DFT results

r²SCAN gives Zr substituting for Sc in Sc3Ir2CoSn3 in P-62m (1 in 9) a N(E) within ~0.4 eV of EF of 0.329 states/eV per atom, a spin polarization near the Fermi level of -13.65 %, a total spin magnetic moment of the cell of 1.815 Bohr magnetons and a largest single-site spin moment (m_max) of 0.829 Bohr magnetons. LDA predicts that the (101̄0) face of Co1 Ge1 Mn1 in P6₃/mmc (7.0 Å thick film) has a N(E) within ~0.2 eV of EF of 0.895 states/eV per atom, a spin polarization near the Fermi level of -16.72 % and a largest single-site spin moment (m_max) of 2.599 Bohr magnetons. MS-PBEl predicts that the (001) face of Ni3 Si4 in C2/m (9.0 Å thick film) (remark: doubtful: it includes the strain energy of another functional's geometry) has a surface energy σ of 1.7 J/m^2. r²SCAN gives Cu1 Sc1 Se1 Sr1 Te2 in Cmcm a V/N of 26 Å^3/atom. Measurements on Cd7 Se2 Te5 (alloy, F-43m) find a band gap of 1.39 eV (film, 295 K, band-edge). HISS gives Cd7 Se2 Te5 in R3m a calculated max. energy gap near EF of 1.440 eV and a calculated gap between the highest occupied and lowest unoccupied levels of 1.440 eV. GGA-PBEsol predicts that a neutral Al-on-Co antisite in CoAl5 in I4/mcm (24-atom cell, Co-rich) has a defect formation energy of 3.3 eV. Measurements on undoped Mn1 S4 Sb2 (phase not stated) find a band gap of 1.0 eV (600 to 750 K, thermal gap, electrical conductivity). rVV10 predicts that selenium at the sulfur position (site 4 of 4) in Mn1 S4 Sb2 in P1̄ (on 1 of 16 sublattice sites) (remark: not the ground state) has a calculated max. energy gap near EF of 0.366 eV and a calculated gap between the highest occupied and lowest unoccupied levels of 0.366 eV. PET-MAD-S 1.6 (machine-learned potential) gives a neutral Se-on-Pt antisite (site 3 of 5) in Pt5Se9Te in P3m1 (60-atom cell, from the pure elements) (remark: doubtful: it includes the strain energy of another functional's geometry) a defect formation energy of 2.3 eV.